{"formula": "monoclinic Na2CrMoO4", "sg": "#10", "case": "substitutional Sb impurity at the Mo site, 1 of 4 replaced", "xc": "PBEsol+DMFT", "largest screened d-shell local moment in the paramagnetic phase [μB]": 2.917, "instantaneous d-shell moment (maximum over sites) [μB]": 3.044}
{"formula": "orthorhombic ZrAgAl", "sg": "#63", "case": "(0 1 0) slab, 8.0 Å thick", "xc": "HISS", "remark": "doubtful: it includes the strain energy of another functional's geometry", "specific surface energy [J m⁻²]": 1.5}
{"formula": "tetragonal Cs2AgF4", "xc": "optPBE-vdW", "remark": "doubtful: it includes the strain energy of another functional's geometry", "formation enthalpy [eV per atom]": -2.3}
{"formula": "tetragonal ordered Sr4As0.5P2.5", "sg": "#82", "xc": "PBEsol", "electronic density of states near the Fermi level (within about 0.4 eV) [states/eV per atom]": 0.833, "arithmetic mean of the Voigt and Reuss shear moduli [GPa]": 22.96, "E_Hill [GPa]": 58.44, "elastic constant C11 [GPa]": 87.15, "elastic constant C12 [GPa]": 20.18, "elastic constant C13 [GPa]": 20.22}
{"formula": "tetragonal ZrCoGe", "sg": "#129", "xc": "MACE-MPA-0 (machine-learned potential)", "formation enthalpy [eV per atom]": -0.7}
{"formula": "triclinic ordered LiGaSTe0.75Se0.25", "sg": "#1", "xc": "r2SCAN", "calculated E_gap [eV]": 2.5}
{"formula": "AlBAs2", "sg": "R3m", "xc": "r2SCAN+D3(BJ)", "volume [Å³/atom]": 18}
{"formula": "monoclinic In4Al3P5Sb2", "sg": "#8", "xc": "r2SCAN", "formation enthalpy [eV per atom]": -0.4}
{"formula": "NdZnAsO", "sg": "P4/nmm", "lab value": "band gap = 1.9 eV (optical)", "xc": "r2SCAN", "calculated E_gap [eV]": 0.5}
{"formula": "orthorhombic Ba4Mg3", "sg": "#65", "case": "substitutional Pb impurity at the Mg site, 1 of 12 replaced", "xc": "mBEEF", "electronic density of states near the Fermi level (within about 0.4 eV) [states/eV per atom]": 1.265}
{"formula": "trigonal LuPdAl", "sg": "#157", "xc": "rev-vdW-DF2", "electronic density of states near the Fermi level (within about 0.4 eV) [states/eV per atom]": 0.620}
{"formula": "Ba2Ti5O9", "sg": "P4/mmm", "case": "La substituting for Ba, 1 in 4", "xc": "HSE06", "remark": "doubtful: it includes the strain energy of another functional's geometry", "substitution energy [eV]": -1.0}
{"formula": "L12 TiRh3", "case": "substitutional Mo impurity at the Ti site, 1 of 8 replaced", "xc": "r2SCAN", "length of lattice vector a [Å]": 3.821, "average of the 12 shortest interatomic distances from the doping site [Å]": 2.690, "change in average atomic volume [%]": 0.028}
{"formula": "triclinic Cs2Hg3Sn2S8", "sg": "#2", "xc": "HSE06", "arithmetic mean of the Voigt and Reuss shear moduli [GPa]": 4.62, "E_Hill [GPa]": 11.87, "VRH Poisson's ratio": 0.284, "isotropic aggregate VP [km s⁻¹]": 1.806, "shear sound speed (polycrystalline) [km s⁻¹]": 0.992, "Debye temperature from elastic constants [K]": 103.6}
{"formula": "monoclinic MgMoF5", "sg": "#15", "case": "neutral missing F atom (site 3 of 3), 28 atoms per supercell", "xc": "HSE06", "remark": "not the ground state", "calculated largest gap near EF [eV]": 2.477, "calculated HOMO-LUMO energy gap ΔEHL [eV]": 2.477, "total magnetization of the cell [μB]": 13, "largest on-site spin moment [μB]": 2.312}
{"formula": "trigonal CsYMnBr6", "sg": "#149", "case": "(11-20) slab, 7.0 Å thick", "xc": "r2SCAN+rVV10", "largest on-site spin moment [μB]": 4.468}